Calculated properties

We ran AM05 on Sr2GeO4 (strontium orthogermanate) [P2_1/m, no. 11] and found that its volume is 15.9 Å³ per atom.
When Ga2AlN3 [I-4m2, no. 119] is calculated with PET-OMAD-S (machine-learned potential), the volume is 11.1 Å³ per atom.
We ran DFT-PBEsol on Hf3TaC4 [Pmmm, no. 47] and found that its lowest optical phonon at the zone centre (negative if imaginary) is 117.8 cm⁻¹, its electron-phonon coupling constant λ is 0.368 and its electrons' mean free path at 300 K is 10.56 nm.
We ran MACE-MPA-0 (machine-learned potential) on RhNiMg2 [P4/mmm, no. 123] and found that its energy of formation is -0.33 eV per atom.
When Hg4PbSe4Te [Imm2, no. 44] is calculated with DFT-r2SCAN (remark: without LO-TO splitting), the top optical phonon is 159 cm⁻¹.
When MgHfIrAl [F-43m, no. 216] is calculated with OFR2, the mean electron mass is 1.26 electron masses.
We ran DFT-PBEsol on SrPd2SiP [I4mm, no. 107] (in the unit cell of SrPd2GeP) and found that its lowest optical phonon at the zone centre (negative if imaginary) is 86.35 cm⁻¹.
We ran DFT-r2SCAN on BaScS2F [P4/mmm, no. 123] (remark: without LO-TO splitting) and found that its top optical phonon is 388 cm⁻¹.
When CaBi2O6 [P-31m, no. 162] is calculated with DFT-PBEsol (remark: doubtful), the hole mass (harmonic mean over directions) is 3.534 m_e.
When MgLa2InN [P4/mmm, no. 123] is calculated with DFT-r2SCAN, the volume is 24.0 Å³ per atom.
We ran DFT-PBEsol on BaZrN2 [I-42d, no. 122] and found that its static permittivity is 17.2.
When delafossite PdCoO2 [R-3m, no. 166] (biaxially strained by +1.6% in the (10-10) plane, cell otherwise fixed) is calculated with DFT-r2SCAN, the density of states within about 0.2 eV of the Fermi level is 0.141 states/eV per atom, the energy relative to the unstrained cell is 9.377 meV/atom, the mean in-plane stress, positive in tension is 8.853 GPa and the mean Fermi velocity is 5.475 10⁵ m/s.
We ran DFT-PBEsol on MnPd2Pb [Fm-3m] (on the lattice of MnPd2Sn) and found that its lowest optical phonon at the zone centre (negative if imaginary) is 116.2 cm⁻¹.
We ran DFT-PBEsol on CaAuGe [P63/mmc] and found that its volume is 21.1 Å³ per atom. Experimentally, CaAuGe (Pnma) has a volume of 20.76 Å³/atom (diffraction).
When VZrCN [I4_1md, no. 109] is calculated with optB88-vdW, the density of states within about 0.2 eV of the Fermi level is 0.610 states/eV per atom.
When MgAu5As [P4/mmm, no. 123] is calculated with DFT-PBEsol, the bulk modulus is 122 GPa.
We ran DFT-PBEsol on Ti2Cr [Cmcm, no. 63] ([010] axis strained uniaxially by -1.2%) (remark: without LO-TO splitting) and found that its top optical phonon is 276 cm⁻¹.
When Nb8Cr [I4/mmm] is calculated with DFT-HSE06, the density of states within about 0.2 eV of the Fermi level is 1.078 states/eV per atom.
We ran rVV10 on Mg2H2O3 [P-3m1, no. 164] (-3% [11-20] uniaxial strain, lateral dimensions fixed) and found that its lowest optical phonon at the zone centre (negative if imaginary) is 141.2 cm⁻¹.
When YCo2Sn [Fm-3m] is calculated with DFT-r2SCAN, the net moment is 0.34 μB per atom.
We ran DFT-r2SCAN on Sc3Al3PNO6 [Cm, no. 8] and found that its energy of formation is -2.72 eV per atom.
When ZrTiSi2O8 [C222, no. 21] is calculated with DFT-PBEsol (remark: without LO-TO splitting), the top optical phonon is 881 cm⁻¹.
We ran v2-sregTM on Cd3Zn3S2Se4 [P3m1, no. 156] ([1-100] axis strained uniaxially by +1.6%) and found that its theoretical smallest direct gap is 1.031 eV.
When Al6PAs2Sb3 [P3m1] is calculated with DFT-PBEsol, the theoretical smallest direct gap is 0.267 eV.